PBE gives WC-type MoP (under +3.38% shear between [11̄00] and [112̄0]) a density of states within about 0.2 eV of the Fermi energy of 0.416 states/eV per atom, an average Fermi velocity of 5.891 10⁵ m/s, a strain energy of 5.610 meV atom⁻¹ and a tangential stress of 3.627 GPa.
PBEsol predicts that Al₂C₃Zr₅ (R3̄m, no. 166) has a density of states within about 0.2 eV of the Fermi energy of 0.288 states/eV per atom, a shear modulus (VRH average) of 105.0 GPa, an E_Hill of 253.2 GPa, a C11 of 302.4 GPa, a C12 of 75.24 GPa and a C13 of 72.88 GPa.
PET-OMat-S (machine-learned potential) predicts that SrPbH4 (P-6m2) has a volume of 13 Å³ per atom.
PET-OMat-S (machine-learned potential) gives C14 Laves phase Fe₂Nb (+1% biaxial strain parallel to (0001)) a strain energy of 1.717 meV atom⁻¹ and a mean in-plane stress σ_∥ (positive = tensile) of 1.976 GPa.
BLYP predicts that a sheet of Fe2STe (+2.4% uniaxial strain in its plane, at right angles to a shortest lattice vector) has a density of states within about 0.2 eV of the Fermi energy of 0.684 states/eV per atom.
PBEsol gives AlGaNSb (P3m1, no. 156) (cell parameters taken from InAlNSb) a density of states within about 0.2 eV of the Fermi energy of 0.333 states/eV per atom.
PBE gives a 2D slab of Te₂W a calculated lowest direct bandgap of 1.056 eV.
CHGNet 0.3.0 (machine-learned potential) predicts that CeOS (F4̄3m, no. 216) has a frequency of the lowest Γ-point optical mode (negative values denote imaginary frequencies) of 75.69 cm-1.
Experiment gives BaO3Ti (phase not stated) a size of the birefringence of 0.061 (single crystal, at 546 nm, melt-grown, ferroelectric phase). Experiment gives unstrained BaO3Ti (P4mm) an electronic permittivity of 5.8 (from n squared). Experiment gives unstrained BaO3Ti (perovskite) a refractive index of 2.4 (single crystal, n0). PBEsol predicts that rhombohedral BaO₃Ti (+1.5% biaxial strain parallel to (0001)) has a frequency of the lowest Γ-point optical mode (negative values denote imaginary frequencies) of 154.3 cm-1, a direction-averaged optical dielectric constant of 5.802, a direction-averaged n(0) of 2.409 and an optical birefringence (extraordinary minus ordinary) of -0.136.
PBEsol predicts that As₃Cd₂I (C2/c, no. 15) (+1.5% biaxial strain parallel to (001)) has a longest As–neighbour distance in the first coordination sphere of 2.719 Å and a lattice strain perpendicular to the (001) planes of -1.074 %.
PBE predicts that SiC (P63/mmc) has a density of states within about 0.2 eV of the Fermi energy of 0.120 states/eV per atom and an energy relative to the P63mc phase of 786.5 meV atom⁻¹.
LDA predicts that MoN₂Zr (P3̄m1, no. 164) (uniaxial strain ∥ [11̄00]: -1%) has a density of states within about 0.2 eV of the Fermi energy of 0.310 states/eV per atom, an average Fermi velocity of 3.647 10⁵ m/s, a strain energy of 1.312 meV atom⁻¹ and a tension-positive uniaxial stress of -3.932 GPa.
PBEsol gives a 2D slab of GeS₄Sb₂ (remark: doubtful: the gap is so narrow that the bands may be crossed or inverted) a calculated bandgap energy of 0.0 eV.
Stillinger-Weber (force field) predicts that Cd8Se5Te3 (P3m1) (-1% biaxial strain in the (0001) plane) has a volume of 30 Å³ per atom.
LDA predicts that InGaPSb (Pmm2) (+2% biaxial strain in the (001) plane) has a strain energy of 5.733 meV atom⁻¹ and a mean in-plane stress σ_∥ (positive = tensile) of 1.718 GPa.
When unstrained GaN (zincblende, F-43m) is measured, the electron mass is 0.15 m_e (band edge). LDA gives zinc-blende GaN (uniaxial strain ∥ [001]: +1.5%) an electron effective mass of 0.14 m0.
When HgMn (Pm-3m) is measured, the volume is 18.38 Å³/atom (diffraction). r2SCAN predicts that CsCl-type HgMn (Pm3̄m, no. 221) has a volume of 18 Å³ per atom.
r2SCAN+rVV10 gives NbPdSe₆Ta (Cm, no. 8) (+0.75% biaxial strain parallel to (001)) a cell length a of 12.71 Å, a length of lattice vector b of 3.407 Å, a cell length c of 10.48 Å, a ρ of 6.995 g/cm^3, an average nearest-neighbor distance ⟨d_NN⟩ of 2.529 Å and a smallest first-neighbour distance of tantalum of 2.606 Å.
PET-MAD-S 1.6 (machine-learned potential) predicts that Ga₂NP (P3m1, no. 156) has a frequency of the lowest Γ-point optical mode (negative values denote imaginary frequencies) of 102.1 cm-1.
PBE predicts that BCIn₃Pt₃ (Amm2, no. 38) has a formation energy per atom of 0.2 eV atom⁻¹.
Measurements on In2S3 (beta, tetragonal, I41/amd) find a band gap of 2.0 eV (single crystal, optical absorption). r2SCAN predicts that corundum-type In₂S₃ has a calculated bandgap energy of 0.8 eV.
In experiments on In2O3 (R-3c), the band gap is 3.0 eV (corundum type, approximate). HSE06@PBE predicts that corundum-type In₂O₃ has a calculated bandgap energy of 2.4 eV.
PBEsol predicts that AlCo (P2₁3, no. 198) (+2.4% biaxial strain parallel to (111)) has a density of states within about 0.2 eV of the Fermi energy of 0.846 states/eV per atom, a strain energy of 12.28 meV atom⁻¹ and a mean in-plane stress σ_∥ (positive = tensile) of 6.714 GPa.
vdW-DF-cx predicts that AgNi₅Sn₂ (Amm2, no. 38) has a formation energy per atom of 0.0 eV atom⁻¹.
SevenNet-l3i5 (machine-learned potential) predicts that Al₃GaIn₄S₁₂ (R3, no. 146) has a formation energy per atom of -0.7 eV atom⁻¹.
Experiment gives AlRu (Pm-3m) a bulk modulus of 208 GPa. PBE gives CsCl-type AlRu a bulk modulus B of 205 GPa.
r2SCAN predicts that Mg₂N₄SiSn (C2, no. 5) (16 GPa) has a cell length a of 9.783 Å, a length of lattice vector b of 4.585 Å, a cell length c of 9.000 Å, a ρ of 4.675 g/cm^3, an average nearest-neighbor distance ⟨d_NN⟩ of 1.846 Å and a smallest first-neighbour distance of magnesium of 1.992 Å.
PET-MAD-S 1.6 (machine-learned potential) predicts that Al₂Ga₃InSb₆ (Cm, no. 8) has a volume of 30 Å³ per atom.
LDA predicts that CrMo₃N₂ (C2/m, no. 12) has a calculated bandgap energy of 0.0 eV.
PBE gives Ge₅N₈Sn (F4̄3m, no. 216) (uniaxial strain ∥ [001]: -0.8%) a strain energy of 0.548 meV atom⁻¹ and a tension-positive uniaxial stress of -1.708 GPa.
optB86b-vdW predicts that NbO₆Sr₂Ti (P4/mmm, no. 123) (4 GPa) has a calculated bandgap energy of 0.0 eV.
PBE+D3(BJ) gives In3AlNSb3 (Pmm2) (-1% biaxial strain in the (001) plane) a density of states within about 0.2 eV of the Fermi energy of 0.237 states/eV per atom, a strain energy of 1.371 meV atom⁻¹ and a mean in-plane stress σ_∥ (positive = tensile) of -0.626 GPa.